First-principles data

[DFT-PBEsol] orthorhombic CdMg4Se4Te (space group Imm2, orthorhombic): VRH shear modulus G = 14.25 GPa, E_VRH = 38.74 GPa, Poisson's ratio (Hill) = 0.359, longitudinal sound velocity vl (polycrystalline) = 4.071 km s⁻¹, transverse wave speed cT in a polycrystalline solid = 1.910 km s⁻¹
[r²SCAN+D3(BJ)] P (space group Amm2), +2% biaxial strain in the (001) plane: energy difference ΔE with respect to the unstrained lattice = 5.909 meV per atom, mean biaxial stress (tension positive) = 2.229 GPa
[DFT-HSE06] tetragonal Al2S4Sr (space group I422, tetragonal), ε_biax = +1.6% in the (110) plane, all other strains zero (remark: without LO-TO splitting): highest-frequency Γ mode without LO–TO splitting = 508 cm⁻¹
[PET-OMat-S (machine-learned potential)] tetragonal SSeSnSr (space group P4/mmm, tetragonal): lowest Γ-point phonon frequency excluding acoustic modes (imaginary reported as negative) = -112.1 cm⁻¹
[rev-vdW-DF2] tetragonal CrRh4 (space group I4/m, tetragonal), uniaxial ε_[100] = +1%, ε⊥ = 0: average DOS within approximately ±0.2 eV of the Fermi level = 1.140 states/eV per atom, spin polarization P close to the Fermi level = 18.35 %, max. atomic spin moment ms = 1.965 μ_B
[DFT-HSE06] MnP-type GeNi, (010) biaxial strain, ε = +0.8%: average DOS within approximately ±0.2 eV of the Fermi level = 0.195 states/eV per atom, energy difference ΔE with respect to the unstrained lattice = 0.936 meV per atom, mean biaxial stress (tension positive) = 1.334 GPa
[HISS] rhombohedral GaO3Y (space group R-3c, rhombohedral), constrained to the LaGaO3 lattice: computed minimum direct energy gap = 6.330 eV
[SevenNet-l3i5 (machine-learned potential)] hexagonal CuNiP2Sr2 (space group P-6m2, hexagonal): elastic modulus C44 = 30.19 GPa, Poisson's ratio (Hill) = 0.286, longitudinal sound velocity vl (polycrystalline) = 4.886 km s⁻¹, transverse wave speed cT in a polycrystalline solid = 2.675 km s⁻¹, Debye temperature from elastic constants = 324.3 K
[PET-OMat-S (machine-learned potential)] trigonal Mg2STe (space group P3m1, trigonal): mean atomic volume = 28 Å³ per atom
[DFT-r2SCAN] rhombohedral GaIn3P4 (space group R3m, rhombohedral): computed Eg = 0.9 eV; vs experiment: In0.75Ga0.25P (P63mc): band gap = 1.6 eV (nanostructure, 10 K, photoluminescence assigned to band-to-band emission)
[r²SCAN+SOC] LaPd4Pt (space group Cmmm): average DOS within approximately ±0.2 eV of the Fermi level = 0.696 states/eV per atom
[PET-MAD-S 1.6 (machine-learned potential)] monoclinic Ag4AlGe2PbSr2 (space group C2, monoclinic): transverse wave speed cT in a polycrystalline solid = 2.009 km s⁻¹, Debye temperature from elastic constants = 234.3 K
[DFT-PBEsol] orthorhombic AlGa3InSb5 (space group Imm2, orthorhombic): Debye temperature from elastic constants = 242.8 K
[DFT-PBEsol] orthorhombic AuBiCsK (space group Ama2, orthorhombic): lowest Γ-point phonon frequency excluding acoustic modes (imaginary reported as negative) = 24.57 cm⁻¹
[DFT-r2SCAN] hexagonal Al5C3N (space group P63mc, hexagonal), (10-10) biaxial strain, ε = +1.5%: mean atomic volume = 12 Å³ per atom; vs experiment: unstrained Al5C3N (P63mc): volume = 11.22 Å³/atom (diffraction)
[DFT-HSE06] GaAl5SbAs5 (space group P3m1), -1.5% biaxial strain in the (0001) plane: mean atomic volume = 23 Å³ per atom